| Compound | Space group | Case | measured | Method | Remark | Result |
|---|---|---|---|---|---|---|
| F$_{5}$FeMn(100) slab | Pnma | - | - | r2SCAN+U | - | surface energy γ 0.4 J/m^2 |
| Ni9Ge | P4/mmm | (103) surface | - | DFT (r2SCAN) | - | surface energy γ 2.5 J/m^2 |
| CoSe$_{2}$(210) slab | Pbca | - | - | DFT (r2SCAN) | - | work function 5.2 eV |
| Cr$_{4}$Si$_{3}$ | P-1 | - | - | DFT (r2SCAN) | - | calculated bandgap 0.0 eV |
| B$_{3}$Na$_{3}$O$_{8}$Si(112) slab | P-4 | - | - | DFT (r2SCAN) | - | surface energy γ 0.7 J/m^2 |
| Cs$_{2}$Ge$_{4}$Mg(311) slab | F-43m | - | - | DFT (r2SCAN) | perhaps lowered by a distortion | surface energy γ 0.5 J/m^2 |
| AlO$_{4}$P | Cc | - | AlO4P (P3221): volume 12.88 Å³/atom (298 K, diffraction) | DFT (r2SCAN) | - | volume 16 Å^3/atom |
| CoHf$_{2}$LaN$_{4}$ | C2/m | - | - | DFT (r2SCAN) | - | calculated density 9.11 g/cm³; energy relative to competing phases 202 meV/atom; cohesive energy (E$_{coh}$) 6.42 eV/atom; density of states at the Fermi level 0.11 per eV per atom |
| NaMgPS4 | I-4 | - | - | AFQMC on cohesion (against r2SCAN+rVV10) | - | change in cohesive energy on going from DFT to auxiliary-field QMC -0.05 eV/atom |
| B$_{2}$CO | Pm | - | - | DFT (r2SCAN) | - | calculated bandgap 1.4 eV |
| PtS$_{4}$Sb$_{2}$ | P4/ncc | - | - | HSE06+D3 | - | volume 23 Å^3/atom |
| FeNbSn$_{4}$ | P4/nbm | - | - | DFT (r2SCAN) | - | calculated bandgap 0.0 eV |